First-principles data

1. Os-Ga compound OsGa₃ (No. 136): SevenNet-l3i5 (machine-learned potential) enthalpy of formation -0.26 eV/atom; vs observed: formation enthalpy = -110 kJ/mol (298 K, direct synthesis calorimetry)
2. GeSb₂Se₄ (No. 160): LDA enthalpy of formation -0.21 eV/atom